{"formula": "hexagonal LaCl3", "case": "without spin polarization", "xc": "r2SCAN+rVV10", "calculated smallest direct band-gap energy Eg,dir [eV]": 4.48, "measured": "LaCl3 (P63/m): band gap = 7.0 eV"}
{"formula": "MoP3O9", "sg": "No. 9", "xc": "r2SCAN+U", "ρ [g/cm3]": 3.24, "energy relative to competing phases [meV atom⁻¹]": -80}
{"formula": "LiNiPO4", "sg": "Pnma", "xc": "r2SCAN+U", "average linear thermal expansivity at room temperature from a full QHA calculation with r2SCAN+U [×10⁻⁶ K⁻¹]": 14.3, "fraction of the positive contribution to thermal expansion canceled by modes with negative Grüneisen parameters at room temperature (r2SCAN+U) [%]": 0.00}
{"formula": "AuGaI4", "sg": "No. 82", "xc": "derived from G0W0 with the Bethe-Salpeter equation (from r2SCAN) and from G₀W₀@r2SCAN", "binding energy of the first singlet exciton normalised by the minimum vertical G0W0 gap [%]": 7.3}
{"formula": "HoFeAl5", "sg": "No. 123", "case": "(113) slab", "xc": "DFT (r2SCAN)", "surface energy per unit area [J/m2]": 1.64}
{"formula": "hexagonal CdTe", "sg": "No. 186", "xc": "HSE06+D3", "average volume per atom [Å³/atom]": 33.5, "measured": "CdTe (F-43m): volume = 34.01 Å³/atom (diffraction)"}
{"formula": "FeNbO4", "sg": "No. 109", "xc": "r2SCAN+U", "E_form [eV atom⁻¹]": -2.44}
{"formula": "Sr3Ni2O5", "sg": "Immm", "xc": "r2SCAN+U", "E_form [eV atom⁻¹]": -2.23}